We ran r²SCAN on the calcium boride CaB6 [No. 221] and found that its volume per atom is 10.1 Å^3/atom. Experimentally, it has a volume of 10.17 Å³/atom (diffraction).
We ran r²SCAN on the (100) surface plane of chromium niobium oxide CrNb2O3 [No. 123] and found that its specific surface energy is 1.30 J m⁻².